When tetragonal BeLaBO4 [No. 82] is calculated with r2SCAN, the calculated electronic band gap is 5.06 eV.

We ran r2SCAN on GaGeP [Pmn21] and found that its electron effective mass is 0.23 mₑ.

We ran r2SCAN on aragonite-type lanthanum borate and found that its electronic dielectric constant is 3.58, its lowest optical phonon frequency ω_opt(Γ) is 102 cm^-1, its maximum zone-center phonon frequency with LO-TO splitting is 1390 cm^-1 and its mean polar phonon frequency is 188 cm^-1.

We ran r²SCAN+U on cubic TaCoPb2O6 [No. 225] (no spin) and found that its calculated electronic band gap is 1.96 eV.

When orthorhombic SnCa8O6 [No. 65] is calculated with r2SCAN, the formation energy from the elements is -2.53 eV per atom.

We ran r²SCAN+rVV10 on triclinic RbSbSe2 [No. 2] and found that its total magnetic moment per atom is 0.00 μ_B/atom.

We ran r²SCAN, of the electrons alone, at long wavelengths on defect chalcopyrite mercury gallium selenide and found that its optical anisotropy Δn is 0.062 and its refractive index n is 2.759.

When cubic Rh6SrBa4Sb6 [No. 229] is calculated with a learned potential, quasi-harmonic to first order, on a structure that the potential relaxed and DFT didn't, the MLIP-predicted c-axis CTE at 300 K is 11.4 ×10⁻⁶ K⁻¹.

We ran r²SCAN+rVV10 on Li2Si2O5 [Ccc2] and found that its total magnetic moment per atom is 0.00 μ_B/atom.

When tetragonal Tl2Zn2La [No. 139] is calculated with r2SCAN, the maximum zone-center phonon frequency without the nonanalytic correction is 233 cm^-1, the min. optical phonon freq. is 56 cm^-1 and the La vibrational wavenumber (in phase with its own images) is 66 cm^-1.

We ran r²SCAN+rVV10 with independent particles and HSE06's gap on NaCuS [Pnma] and found that its ion-clamped dielectric constant within the independent-particle approximation (IPA) is 6.02, its variation of the optical absorption onset with polarisation is 0.32 eV, its maximum theoretical power conversion efficiency (PCE) of a solar absorber layer 500 nm thick is 24.8 % and its linear absorption coefficient at a wavelength of 589 nm is 3.23 per μm.

When tetragonal CuIr5Mg2B2 [No. 127] is calculated with r²SCAN, from the optical spectrum, the intraband plasma energy ħω_p is 4.97 eV.

We ran r²SCAN+rVV10 on orthorhombic LuNaKF5 [No. 20] and found that its decomposition energy (negative if stable) is 29 meV/atom.

We ran r2SCAN on K2SrCoH5 [I4mm] and found that its maximum magnetic moment on an individual atom is 0.45 μB, its μ0M is 0.00 T and its energetic preference for ferromagnetism over the lowest-lying alternative ordering is -15 meV per magnetic atom.

We ran r2SCAN on CaCu2As2 [I4/mmm] and found that its average volume per atom is 17.8 Å³ per atom.

When orthorhombic MgBaHF3 [No. 36] is calculated with r²SCAN+rVV10, the static dielectric constant κ is 10.3.

We ran r2SCAN on triclinic Ti(N3)Cl3 (titanium azide trichloride) [No. 2] and found that its mean N 1s core-level shift due to screening is 2.05 eV.

When tetragonal In7Pd8Nb3 [No. 123] is calculated with r2SCAN, the density is 10.23 g/cc, the decomposition energy (negative if stable) is 17 meV/atom, the crystal binding energy relative to isolated atoms is 4.30 eV per atom and the DOS(EF) is 0.43 per eV per atom.

When orthorhombic GaPdLi [No. 62] is calculated with r2SCAN, the energy width of the hyperbolic regime is 0.00 eV, the chroma is 9, the lightness L* is 79, the a* is 5, the CIE b* is 7 and the lowest plasma energy ħω_p over all polarisations is 3.58 eV.

When tetragonal RuTcTiSb [No. 129] is calculated with PBEsol, quasi-harmonic to first order, the mean linear thermal expansivity at 300 K calculated with the PBEsol functional is 7.4 ×10⁻⁶ K⁻¹, the PBEsol mean coefficient of linear thermal expansion (CLTE) between 300 and 1000 K is 7.9 ×10⁻⁶ K⁻¹, the PBEsol Grüneisen parameter γ at 300 K is 2.02 and the αV BT (300 K, PBEsol) is 5.12 MPa/K.

We ran r²SCAN+rVV10 on ZnSb2 [Pna21] and found that its calculated electronic band gap is 0.87 eV.

When TaSbO4 [Cc] is calculated with G0W0 with spin-orbit coupling, the calculated electronic band gap is 4.33 eV. As measured, TaSbO4 (Pna21) has a band gap of 3.7 eV (powder, diffuse reflectance).

We ran r2SCAN on rhombohedral La4As3Te [No. 166] and found that its minimum plasma energy ħω_p over all directions is 2.29 eV, its plasma frequency maximized over polarization directions is 3.13 eV, its vF (rms) is 5.92 10⁵ m/s, its ρλ product is 36.0 10⁻¹⁶ Ω m², its minimum ρλ over the transport axes is 30.9 10⁻¹⁶ Ω m² and its ρ × λ (worst-case axis) is 53.9 10⁻¹⁶ Ω m².

When tetragonal Tl2YNa [No. 123] is calculated with r2SCAN, the average volume per atom is 26.5 Å³ per atom.